PBE+D3(BJ) gives MgAl2SiO6 (P-3m1) a density of 3.306 g cm⁻³, an avg. NN distance rNN of 1.805 angstrom, a lattice parameter along the a axis of 2.906 angstrom, a c of 13.90 angstrom and an average Mg-site bond length (6 nearest neighbors) of 2.033 angstrom. GGA-PBEsol gives ordered Rb0.5K1.5Se (P6/mmm) a density of 2.520 g cm⁻³, an avg. NN distance rNN of 3.418 angstrom, a lattice parameter along the a axis of 7.669 angstrom, a c of 4.666 angstrom and an average K-site bond length (2 nearest neighbors) of 3.216 angstrom. GGA-PBEsol gives Pb2ZrSnO6 (Pmm2) a density of 8.494 g cm⁻³, an avg. NN distance rNN of 2.129 angstrom, a lattice parameter along the a axis of 4.109 angstrom, a lattice parameter b of 8.174 angstrom, a c of 4.193 angstrom and an average Sn-site bond length (5 nearest neighbors) of 2.046 angstrom. GGA-PBE predicts that K5LiF6 (P-3m1) has a density of 2.450 g cm⁻³, an avg. NN distance rNN of 2.596 angstrom, a lattice parameter along the a axis of 3.680 angstrom, a c of 18.29 angstrom and an average K-site bond length (6 nearest neighbors) of 2.667 angstrom. GGA-PBEsol gives Al3GaPAs3 (Pmm2) a density of 3.799 g cm⁻³, an avg. NN distance rNN of 2.414 angstrom, a lattice parameter along the a axis of 3.974 angstrom, a lattice parameter b of 7.953 angstrom, a c of 5.620 angstrom and an average Al-site bond length (4 nearest neighbors) of 2.440 angstrom. GGA-PBE gives Li3SrAlTe4 (P-43m) (ε_biax = +1% in the (001) plane) a density of 3.707 g cm⁻³, an avg. NN distance rNN of 2.799 angstrom, a minimum first-shell coordination distance d_min of Al of 2.662 angstrom, a first-shell Al bond distance (max.) of 2.662 angstrom and an out-of-plane strain normal to (001) of -0.968 %. GGA-PBE gives HfVAsP (Imm2) a density of 8.244 g cm⁻³, an avg. NN distance rNN of 2.533 angstrom, a lattice parameter along the a axis of 3.299 angstrom, a lattice parameter b of 3.445 angstrom, a c of 11.88 angstrom and an average Hf-site bond length (6 nearest neighbors) of 2.672 angstrom. GGA-PBE gives Sn6SSe5 (C2/m) a density of 5.774 g cm⁻³, an avg. NN distance rNN of 2.977 angstrom, a lattice parameter along the a axis of 7.374 angstrom, a lattice parameter b of 12.78 angstrom, a c of 7.377 angstrom and a conventional unit cell angle β of 109.5 deg. PBE+D3(BJ) predicts that Ca2P (R-3m) has a density of 1.883 g cm⁻³, an avg. NN distance rNN of 2.807 angstrom, a lattice parameter along the a axis of 4.157 angstrom, a c of 19.64 angstrom and an average P-site bond length (6 nearest neighbors) of 2.807 angstrom. GGA-PBE predicts that ordered Hf0.5Zr0.5S2 (P21/m) has a density of 5.404 g cm⁻³, an avg. NN distance rNN of 2.568 angstrom, a lattice parameter along the a axis of 6.983 angstrom, a lattice parameter b of 3.828 angstrom, a c of 9.475 angstrom and a conventional unit cell angle β of 105.1 deg. r²SCAN gives Pb3Cl5Br (Cmc21) (at p = 4.5 GPa) a density of 6.356 g cm⁻³, an avg. NN distance rNN of 2.878 angstrom and a mean first-shell distance at the Cl site of 3.200 angstrom. GGA-PBE gives Co3N4 (Fd-3m) a density of 6.278 g cm⁻³, an avg. NN distance rNN of 1.833 angstrom, a lattice parameter along the a axis of 7.898 angstrom and an average N-site bond length (4 nearest neighbors) of 1.894 angstrom. r²SCAN gives Ti3Pt (Pm-3n) a density of 8.862 g cm⁻³, an avg. NN distance rNN of 2.587 angstrom, a lattice parameter along the a axis of 5.026 angstrom and an average Pt-site bond length (12 nearest neighbors) of 2.809 angstrom. When it is measured, a = 5.031 Å (A15). r²SCAN gives ZrNb2N3 (I4/mmm) a density of 7.842 g cm⁻³, an avg. NN distance rNN of 2.190 angstrom, a lattice parameter along the a axis of 3.156 angstrom, a c of 13.56 angstrom and an average Zr-site bond length (6 nearest neighbors) of 2.219 angstrom. GGA-PBE predicts that Pb2Nb2O7 (Fd-3m) (ε_biax = -1.6% in the (001) plane) has a density of 7.637 g cm⁻³, an avg. NN distance rNN of 2.091 angstrom, a minimum first-shell coordination distance d_min of Nb of 1.992 angstrom, a first-shell Nb bond distance (max.) of 2.014 angstrom and an out-of-plane strain normal to (001) of 1.414 %. rev-vdW-DF2 gives Co2PF (R3m) a density of 5.824 g cm⁻³, an avg. NN distance rNN of 2.069 angstrom, a lattice parameter along the a axis of 2.824 angstrom, a c of 20.79 angstrom and an average P-site bond length (4 nearest neighbors) of 2.131 angstrom. GGA-PBEsol gives V2HfSi (Fm-3m) ([001] axis strained uniaxially by +1%) (remark: doubtful) a density of 8.897 g cm⁻³, an avg. NN distance rNN of 2.654 angstrom, a minimum first-shell coordination distance d_min of V of 2.654 angstrom, a first-shell V bond distance (max.) of 2.654 angstrom and an average transverse strain of -0.453 %. GGA-PBE predicts that zinc-blende Si0.5Ge0.5 (ε_biax = +1.2% in the (110) plane) has a density of 3.713 g cm⁻³, an avg. NN distance rNN of 2.438 angstrom, a minimum first-shell coordination distance d_min of Si of 2.438 angstrom, a first-shell Si bond distance (max.) of 2.453 angstrom and an out-of-plane strain normal to (110) of -0.495 %. GGA-PBEsol gives tin monosulfide (P63mc) a density of 4.238 g cm⁻³, an avg. NN distance rNN of 2.745 angstrom, a lattice parameter along the a axis of 4.842 angstrom, a c of 5.819 angstrom and a shortest interatomic distance involving Sn of 2.745 angstrom. Experimentally, SnS (orthorhombic, Pnma) has a density of 5.22 g/cm³ (298 K). GGA-PBE gives CsCl-type barium sulfide a density of 4.905 g cm⁻³, an avg. NN distance rNN of 3.340 angstrom, a lattice parameter along the a axis of 3.856 angstrom and a shortest interatomic distance involving Ba of 3.340 angstrom. When BaS (phase not stated) is measured, the density is 4.25 g/cm³ (cubic). GGA-PBEsol predicts that Ti3PtGe4 (Pm) has a density of 8.239 g cm⁻³, an avg. NN distance rNN of 2.594 angstrom, a lattice parameter along the a axis of 5.264 angstrom, a lattice parameter b of 3.752 angstrom, a c of 6.508 angstrom and a conventional unit cell angle β of 99.35 deg. GGA-PBEsol predicts that Cu2GeSiO6 (R3) has a density of 5.758 g cm⁻³, an avg. NN distance rNN of 1.848 angstrom, a lattice parameter along the a axis of 4.856 angstrom, a c of 13.72 angstrom and an average Cu-site bond length (3 nearest neighbors) of 2.008 angstrom. GGA-PBE predicts that Rb2PtC2 (P-3m1) has a density of 4.768 g cm⁻³, an avg. NN distance rNN of 2.188 angstrom, a lattice parameter along the a axis of 5.467 angstrom, a c of 5.247 angstrom and an average Rb-site bond length (9 nearest neighbors) of 3.439 angstrom. Measurements on Rb2PtC2 (P-3m1) find a = 5.369, c = 5.224 Å (diffraction). GGA-PBEsol gives Zr2RhAuSn2 (R3m) a density of 9.331 g cm⁻³, an avg. NN distance rNN of 2.691 angstrom, a lattice parameter along the a axis of 4.494 angstrom, a c of 21.97 angstrom and an average Rh-site bond length (8 nearest neighbors) of 2.707 angstrom. r²SCAN predicts that Hf2WSiO8 (I-4m2) has a density of 8.244 g cm⁻³, an avg. NN distance rNN of 1.818 angstrom, a lattice parameter along the a axis of 6.637 angstrom, a c of 6.374 angstrom and an average W-site bond length (4 nearest neighbors) of 1.872 angstrom. PBE+D3(BJ) predicts that AuInSe2 (P3m1) has a density of 6.970 g cm⁻³, an avg. NN distance rNN of 2.590 angstrom, a lattice parameter along the a axis of 4.322 angstrom, a c of 6.917 angstrom and an average In-site bond length (7 nearest neighbors) of 3.184 angstrom. GGA-PBEsol gives Zn4SnSiO8 (I-4) a density of 5.141 g cm⁻³, an avg. NN distance rNN of 1.839 angstrom, a lattice parameter along the a axis of 7.163 angstrom, a c of 6.752 angstrom and an average Sn-site bond length (4 nearest neighbors) of 1.946 angstrom. r²SCAN gives CdGa (Pnma) a density of 7.181 g cm⁻³, an avg. NN distance rNN of 2.748 angstrom, a lattice parameter b of 4.125 angstrom and an average Cd-site bond length (10 nearest neighbors) of 3.009 angstrom. r²SCAN gives BaPd2Bi2 (P4/mmm) a density of 9.175 g cm⁻³, an avg. NN distance rNN of 2.976 angstrom, a lattice parameter along the a axis of 4.644 angstrom, a c of 6.446 angstrom and an average Bi-site bond length (5 nearest neighbors) of 2.866 angstrom. GGA-PBEsol gives ScZn2Ge (P4/mmm) a density of 6.452 g cm⁻³, an avg. NN distance rNN of 2.770 angstrom, a lattice parameter along the a axis of 3.917 angstrom, a c of 4.165 angstrom and an average Sc-site bond length (12 nearest neighbors) of 2.829 angstrom. PBE+D3(BJ) gives NbSeTe (P3m1) a density of 7.160 g cm⁻³, an avg. NN distance rNN of 2.671 angstrom, a lattice parameter along the a axis of 3.499 angstrom and a c of 26.19 angstrom. GGA-PBEsol gives Si3GeP4SeO (P1) a density of 3.173 g cm⁻³, an avg. NN distance rNN of 2.080 angstrom, a lattice parameter along the a axis of 5.899 angstrom, a lattice parameter b of 6.138 angstrom, a c of 6.143 angstrom and an average P-site bond length (3 nearest neighbors) of 2.273 angstrom.